DFT results

- Sn₃Ba₂S₈ (C2/m): DFT-HSE06 volume 28 Å³ per atom
- Al₃₁CuV₆₄C₃₂ (P-6m2): DFT-r2SCAN volume 12 Å³ per atom
- Al₂GeTe (I-42d): r2SCAN+rVV10 volume 26 Å³ per atom
- orthorhombic CaF₂: DFT-r2SCAN volume 12 Å³ per atom [experiment: CaF2 (Fm-3m): volume = 13.59 Å³/atom (diffraction)]
- ZnCs₂F₄ (I4/mmm): r2SCAN+rVV10 volume 18 Å³ per atom
- Zn₁₅MnGe₁₆P₃₂ (I-4): DFT-r2SCAN volume 20 Å³ per atom
- Zn₂Si₂AsP₃ (C2): DFT-HSE06 volume 20 Å³ per atom
- WLa₁₅Ba₈O₃₂ (R-3m): DFT-HSE06 volume 20 Å³ per atom
- Ag2GeSe2S (Cmc21): HSE06+D3 volume 23 Å³ per atom
- delafossite FeCuO₂ (R-3m): r2SCAN+U volume 11 Å³ per atom [experiment: volume = 11.41 Å³/atom (diffraction)]
- Zn₂₄Ca₇GeO₃₂ (P1): MS2 volume 13 Å³ per atom
- Ba2MoN3 (Cmce): DFT-r2SCAN volume 20 Å³ per atom
- Pd₅V (Cmmm): DFT-r2SCAN volume 15 Å³ per atom
- CuGa31Sb8As24 (R3m): r2SCAN+rVV10 volume 24 Å³ per atom
- IrSr₂Si (R3m): r2SCAN+rVV10 volume 31 Å³ per atom
- BN (Fmm2): r2SCAN+rVV10 volume 9 Å³ per atom [experiment: BN (F-43m): volume = 5.91 Å³/atom (diffraction)]
- Ni₂CaGe (P6₃/mmc): DFT-r2SCAN volume 17 Å³ per atom
- HfTaMn (Imma): DFT-r2SCAN volume 17 Å³ per atom
- IrPSe (P2₁3): DFT-r2SCAN volume 16 Å³ per atom
- InPtMg (Pnma): DFT-r2SCAN volume 19 Å³ per atom
- tetragonal MgBa₂Si₂O₇: r2SCAN+rVV10 volume 15 Å³ per atom
- AgZn2AlSe4 (I-42m): DFT-r2SCAN volume 24 Å³ per atom
- antifluorite Be₂C: DFT-r2SCAN volume 7 Å³ per atom [experiment: volume = 6.77 Å³/atom (diffraction)]
- Co₂CeAs₂ (I4/mmm): DFT-r2SCAN volume 17 Å³ per atom
- monoclinic Nb₂Ca₂O₇: DFT-HSE06 volume 13 Å³ per atom [experiment: volume = 12.75 Å³/atom (diffraction)]
- BiSn₂Li₅ (I4/mmm): r2SCAN+rVV10 volume 20 Å³ per atom
- V₂CrLi₃O₆ (C2/m): r2SCAN+U+rVV10 volume 9 Å³ per atom
- In₅As₃Se₃ (Pmm2): r2SCAN+rVV10 volume 29 Å³ per atom
- spinel Ni₂GeO₄: DFT-HSE06 volume 10 Å³ per atom
- Zn₃La₄O₉ (C2/c): DFT-r2SCAN volume 17 Å³ per atom
- CuPdSr (Pnma): DFT-r2SCAN volume 21 Å³ per atom
- NbCrI₆ (P-31m): DFT-r2SCAN volume 39 Å³ per atom